DFT results

Within HSE06, trigonal Sn$_3$Ge$_2$Si$_7$ in P3m1, #156 (+2% biaxial strain in the (11-20) plane) is found to have a calculated smallest direct gap of 0.503 eV. UPd₂Ge₂ in I4/mmm, tetragonal was studied in BEEF-vdW (remark: not the ground state), where its density of states within about 0.2 eV of the Fermi level equals 1.312 states/eV per atom, its spin polarisation near the Fermi level equals 46.24 % and its largest spin moment on one atom equals 2.481 μB. When it is measured, the ordered moment is 2 μB (ThCr2Si2 type, for U). LiS in I4/mmm was studied in TASK (remark: doubtful), where its electron effective mass equals 1.03 electron masses. LiFe2B2 in I4/mmm was studied in PBEsol, where its shear modulus (Hill average) equals 43.84 GPa, its Young's modulus (Hill average) equals 121.9 GPa and its Poisson's ratio (Hill average) equals 0.390. Within r²SCAN, Zr2Ti2Ag in Cmmm is found to have an elastic Debye temperature of 311.6 K. tetragonal NbF$_4$ in I4/mmm, #139 (+1% biaxial strain in the (001) plane) was studied in vdW-DF3-opt1, where its volume equals 13.2 Å³ per atom. trigonal ordered Ga$_{0.875}$Al$_{0.125}$Te$_{0.375}$Se$_{0.625}$ in P3m1, #156 (-1.5% biaxial strain in the (0001) plane) was studied in r2SCAN+D3(BJ), where its volume equals 26.1 Å³ per atom. trigonal ordered W$_{0.75}$Mo$_{0.25}$Mn$_2$ in P3m1, #156 was studied in MACE-MPA-0 (machine-learned potential) (remark: without LO-TO splitting), where its highest zone-center phonon equals 276 cm⁻¹. Pd2Si3Ge in Pn-3m was studied in MACE-MPA-0 (machine-learned potential), where its formation energy equals -0.16 eV per atom. Within PBEsol, Hf2TaCoSi4 in Pmm2 is found to have a volume of 15.2 Å³ per atom. Within r²SCAN, orthorhombic NaSbO$_3$ in Cmcm, #63 (+1% uniaxial strain along [010]) (remark: doubtful) is found to have a hole mass (harmonic mean over directions) of 1.457 m_e. Within r2SCAN+D3(BJ), rhombohedral Pb$_4$N$_2$HCl in R$\bar{3}$m, #166 is found to have a density of states within about 0.2 eV of the Fermi level of 0.138 states/eV per atom. rhombohedral Cd$_3$SnPbSe$_5$ in R3m, #160 was studied in r²SCAN, where its volume equals 25.1 Å³ per atom. Within PBEsol, tetragonal CaNiN in P4/mmm, #123 is found to have a volume of 14.5 Å³ per atom. Experimentally, CaNiN (P42/mmc) has a volume of 14.98 Å³/atom (diffraction). chalcopyrite LiInS$_2$ in I$\bar{4}$2d, #122 was studied in PBEsol, where its hole mass (harmonic mean over directions) equals 0.607 m_e. Within HSE06, triclinic MnAu$_2$Ag$_6$ in P$\bar{1}$, #2 is found to have a volume of 17.6 Å³ per atom.